Computed values

| Crystal | Symmetry | Case | Theory | Remark | Result | expt. |
|---|---|---|---|---|---|---|
| ilmenite-type CdSnO₃ | - | [112̄0] axis strained by +2%, remaining dimensions unchanged | HSE06 hybrid DFT | - | computed minimum direct energy gap 2.757 eV; strain-induced change in total energy 4.345 meV per atom; uniaxial stress (tension positive) 5.318 GPa | unstrained CdSnO3 (ilmenite, R-3): band gap = 3.07 eV |
| Pb₃Sc₄O₉ | R3, no. 146 | - | DD-r2SCANH | - | computed minimum direct energy gap 3.685 eV | - |
| MgSb₂O₆ | P3̄1m, no. 162 | - | evGW0@PBEsol | - | computed minimum direct energy gap 4.907 eV | MgSb2O6 (P42/mnm): optical gap = 4.3 eV (powder, optical) |
| Sn₃Pb₃Se₅Te | P3m1, no. 156 | - | SCAN+rVV10 | - | computed minimum direct energy gap 0.395 eV | - |
| KPbF₃ | Pm3̄m, no. 221 | - | PBEsol+D3 | - | computed minimum direct energy gap 2.774 eV | - |
| GaSeBr₇ | Pc, no. 7 | uniaxially strained by +1% along [100] | HSE06+D3(BJ) | - | computed minimum direct energy gap 3.200 eV | - |
| AgCuBrI | P3m1, no. 156 | - | WC | - | computed minimum direct energy gap 0.570 eV | - |
| Cs2SnGeI6 | R3m | +2% uniaxial strain along [11-20] | DFT (PBEsol) | - | computed minimum direct energy gap 0.206 eV | Cs2SnGeI6 (alloy, R3m): band gap = 1.5 eV (film, optical absorption) |
| B₄AlP₃As₂ | Imm2, no. 44 | - | HSE06 hybrid DFT | - | computed minimum direct energy gap 1.677 eV | - |
| SrHOCl | P6₃mc, no. 186 | biaxial ε∥ = +0.75%, (112̄0) plane | HSE06 hybrid DFT | - | computed minimum direct energy gap 6.509 eV; strain-induced change in total energy 0.295 meV per atom; average in-plane normal stress (+ tensile, − compressive) 0.464 GPa | - |
| CO₂ | P4₂/mnm, no. 136 | pressure: 6 GPa | MVS | - | computed minimum direct energy gap 8.461 eV | - |
| Ge₂SnSSe₂ | Imm2, no. 44 | - | PBE0 | - | computed minimum direct energy gap 0.619 eV | - |
| Ag₄Cd₂Si₂SeSTe₆ | P1, no. 1 | - | HSE06 hybrid DFT | - | computed minimum direct energy gap 1.052 eV | - |
| 2H-WSe2 | P63/mmc | - | rev-vdW-DF2 | - | computed minimum direct energy gap 1.516 eV | smallest direct gap = 1.71 eV (2H, 77 K, A exciton transition energy, exciton binding not added) |
| Mg₃PbSe₂Te₂ | Fmm2, no. 42 | - | DFT (PBEsol) | - | computed minimum direct energy gap 1.775 eV | - |
| Sr₂LaTaO₆ | R3̄, no. 148 | - | DD-r2SCANH | - | computed minimum direct energy gap 6.318 eV | - |
| chalcopyrite ZnGeAs₂ | - | - | PBEsol0 | - | computed minimum direct energy gap 1.472 eV | band gap = 1.15 eV (chalcopyrite, 300 K) |
| Li₇TaO₆ | R3, no. 146 | biaxial ε∥ = +0.5%, (101̄0) plane | HSE06 hybrid DFT | - | computed minimum direct energy gap 6.351 eV; hole effective mass (harmonic mean over directions) 1.151 m_0; strain-induced change in total energy 0.191 meV per atom; average in-plane normal stress (+ tensile, − compressive) 1.013 GPa | - |
| In₃Al₃As₄P₂ | Cm, no. 8 | - | r2SCAN meta-GGA | - | computed minimum direct energy gap 1.388 eV | - |
| NaCaCoH6 | F-43m | on the lattice of NaSrCoH6 | DFT (PBEsol) | - | computed minimum direct energy gap 1.828 eV | - |
| SnTe | Pnma, no. 62 | +5.4% shear, axes [010] and [001] | rMS-RPBEl | doubtful: the gap is so narrow that the bands may be crossed or inverted | computed minimum direct energy gap 0.491 eV | unstrained SnTe (Fm-3m): band gap = 0.18 eV |
| CaAl₂S₄ | I422, no. 97 | uniaxially strained by -1.6% along [100] | GW (G0W0 from r2SCAN) | - | computed minimum direct energy gap 5.624 eV | unstrained CaAl2S4 (Fddd): band gap = 4.63 eV (single crystal, 300 K, optical energy gap) |
| post-aragonite BaCO₃ | - | - | HSE06 hybrid DFT | - | computed minimum direct energy gap 6.543 eV | - |
| BiZnPTe | R3̄m, no. 166 | biaxial ε∥ = +0.5%, (0001) plane | r2SCAN+D3(BJ) | - | computed minimum direct energy gap 0.744 eV | - |
| N | C2/c, no. 15 | pressure: 4 GPa | BEEF-vdW | - | computed minimum direct energy gap 7.130 eV | N2 (Pa-3): optical gap = 8.5 eV (film, 6 K, VUV absorption) |
| ordered CdS₀.₅Se₀.₅ | R3m, no. 160 | - | HSE06 hybrid DFT | - | computed minimum direct energy gap 0.632 eV | - |
| Cs₃SbO₄ | Imm2, no. 44 | - | HLE17 | - | computed minimum direct energy gap 3.802 eV | - |
| hexagonal La2O3 | P-3m1 | +2% biaxial strain in the (11-20) plane | DFT-LDA | - | computed minimum direct energy gap 3.839 eV | La2O3 (C-form, Ia-3): optical gap = 5.6 eV (film, onset of strong absorption, UV absorption edge) |
| NbVO5 | P4/nmm | +1% uniaxial strain along [001] | evGW@r2SCAN | - | computed minimum direct energy gap 4.083 eV | - |
| TiPtO₄ | P2/m, no. 10 | - | HSE06 hybrid DFT | doubtful | computed minimum direct energy gap 1.347 eV | - |
| In₃VO₇ | R3m, no. 160 | (0001)-plane biaxial strain: +2%, cell clamped out of plane | HSE06 hybrid DFT | - | computed minimum direct energy gap 4.128 eV; strain-induced change in total energy 6.967 meV per atom; average in-plane normal stress (+ tensile, − compressive) 4.107 GPa | - |
| Ca₃Sc₃Si₂TaO₁₄ | P321, no. 150 | - | r2SCAN meta-GGA | - | computed minimum direct energy gap 5.056 eV | - |